Calculated properties

CsRbSn2O3 (space group R-3m) / SCAN+rVV10 / V/N: 24.3 Å³ per atom
ordered Ga₀.₇₅Al₀.₂₅P₀.₂₅As₀.₇₅ (space group Amm2) / MS-B86bl / V/N: 22.7 Å³ per atom
ordered Mg₀.₅Hg₀.₅S (space group R-3m), (0001)-plane biaxial strain: +1% / WC / V/N: 24.2 Å³ per atom
ZrMoN (space group P4/nmm), under uniaxial strain of +0.5% in the [110] direction / PET-OMat-S (machine-learned potential) / V/N: 13.6 Å³ per atom
BaSr₂Hf₃O₉ (space group P4/mmm) / HSE06 hybrid DFT / V/N: 14.2 Å³ per atom
ordered Cd₀.₂₅Zn₀.₇₅Se₀.₂₅Te₀.₇₅ (space group R3m), at a pressure of 2 GPa / revPBE0 / V/N: 28.4 Å³ per atom
La2Ge2Se (space group R-3m) / PET-OMat-S (machine-learned potential) / V/N: 26.1 Å³ per atom
ScZr3N (space group Pm-3m) / r2SCAN meta-GGA / V/N: 19.1 Å³ per atom
ordered CsNaCdTe₁.₅Se₀.₅ (space group C2) / optB88-vdW / V/N: 35.6 Å³ per atom
Cs₂HgPbCl₆ (space group Fm-3m) / PET-MAD-S 1.6 (machine-learned potential) / V/N: 33.1 Å³ per atom
Zr₂MoAu (space group P4/mmm) / MS-PBEl / V/N: 19.1 Å³ per atom
Sc4La3BiO12 (space group P1), +2% biaxial strain in the (001) plane / PET-MAD-S 1.6 (machine-learned potential) / V/N: 13.8 Å³ per atom
TaNi (space group P4/mmm) / optB88-vdW / V/N: 14.3 Å³ per atom
TaRu₅Si₄ (space group P4/mmm) / HSE06 hybrid DFT / V/N: 12.8 Å³ per atom
LaSbO₄ (space group I4₁/a) / r2SCAN meta-GGA / V/N: 14.3 Å³ per atom
Ca₂SnO₄ (space group Pbam), (001)-plane biaxial strain: -3% / PET-MAD-S 1.6 (machine-learned potential) / V/N: 12.5 Å³ per atom [experimental value: unstrained Ca2SnO4 (Pbam): volume = 13.02 Å³/atom (diffraction)]
LiAg₃TiS₄ (space group P-43m) / DFT (PBEsol) / V/N: 22.0 Å³ per atom
HfGeO₄ (space group I4₁/amd) / DFT-LDA / V/N: 11.3 Å³ per atom [experimental value: HfGeO4 (I41/a): volume = 10.34 Å³/atom (diffraction)]
BaTiS₃ (space group P4mm) / HSE06 hybrid DFT / V/N: 22.4 Å³ per atom [experimental value: BaTiS3 (P63/mmc): volume = 22.92 Å³/atom (diffraction)]
VMn₂Cd (space group Cmmm) / r2SCAN meta-GGA (remark: doubtful) / V/N: 16.0 Å³ per atom
BaCa₈As₆ (space group R-3) / DFT (PBEsol) / V/N: 29.0 Å³ per atom
KBa₂BiO₅ (space group Immm) / MACE-MPA-0 (machine-learned potential) / V/N: 19.9 Å³ per atom
Rb2ZnO2 (space group Ibam) / r2SCAN meta-GGA / V/N: 18.8 Å³ per atom [experimental value: Rb2ZnO2 (P21/c): volume = 21.15 Å³/atom (diffraction)]
Rh2CuAl (space group P4mm) / HSE06 hybrid DFT / V/N: 13.0 Å³ per atom